Calculated properties

Q: What does HSE06, as a correction to r2SCAN+rVV10 give for a (010)-oriented orthorhombic Mg2CdTe3 surface in #36?
A: The ionisation energy (IE) of the most stable crystal face calculated with HSE06 is 6.19 eV and the HSE06 electron affinity is 3.55 eV.

Q: What does r2SCAN give for trigonal ThAl4C4 in #164?
A: The theoretical density is 5.44 g/cm³, the E_compound − E_competing phases is 83 meV per atom and the atomisation energy per atom is 5.90 eV atom⁻¹.

Q: What does derived from HSE06, and from the study of doping limits (r2SCAN+rVV10, against HSE06's band edges) give for triclinic CsAgTe in #2?
A: The Fermi energy range ΔEF between the two doping limits is 0.88 eV.

Q: What does HSEsol give for monoclinic Al6CON4 in #4?
A: The calculated Eg^dir is 4.98 eV, the theoretical density is 3.25 g/cm³ and the E_compound − E_competing phases is 37 meV per atom.

Q: What does r2SCAN give for a (110)-oriented B2 LuIr surface in #221?
A: The electron work function is 4.05 eV.

Task: estimate the r2SCAN result for cubic LiRhZn2 in #225.
Answer: shear modulus μ 40 GPa and Young's modulus 107 GPa

Task: estimate the r2SCAN+rVV10 result for cubic CsAu in #221.
Answer: atomic volume 36.9 A^3/atom
In experiments on it, the volume is 38.60 Å³/atom (293 K, diffraction).

Q: What does G0W0 from HSE06 give for orthorhombic Ti2O3 in #71 (start: HSE06)?
A: The G₀W₀(HSE06) fundamental gap is 2.03 eV, the minimum spin-conserving direct band gap (HSE06+G0W0) is 2.08 eV, the spin splitting of the conduction band edge (HSE06+G0W0) is 0.00 eV and the VBM spin splitting (G0W0, HSE06 starting point) is 0.00 eV.
As measured, Ti2O3 (phase not stated) has a band gap of 0.2 eV (semiconducting phase below 390 K).

Task: estimate the HSE06 result for K2ZnZrSeS3 in Cm.
Answer: calculated E_gap 1.97 eV

Q: What does r2SCANh give for rhombohedral Sr4RuO6 in #167?
A: The calculated E_gap is 1.53 eV.

Q: What does r2SCAN+rVV10 give for cubic Y4C3 in #220?
A: The B0 is 86 GPa.

Task: estimate the r2SCAN+rVV10 result for rhombohedral Ba2PI in #166.
Answer: calculated E_gap 1.45 eV

Q: What does r2SCAN give for orthorhombic Ca3N22 in #65?
A: The atomic volume is 21.3 A^3/atom.

Task: estimate the r2SCAN+rVV10 result for triclinic LiMg3InTeSe4 in #1.
Answer: enthalpy of formation -1.19 eV atom⁻¹

Task: estimate the r2SCAN result for RuB144O23 in P3m1.
Answer: theoretical density 2.73 g/cm³, E_compound − E_competing phases 26 meV per atom and atomisation energy per atom 6.40 eV atom⁻¹

Task: estimate the r2SCAN result for hexagonal Sc2Hf6Ga3C4Br in #187.
Answer: B0 134 GPa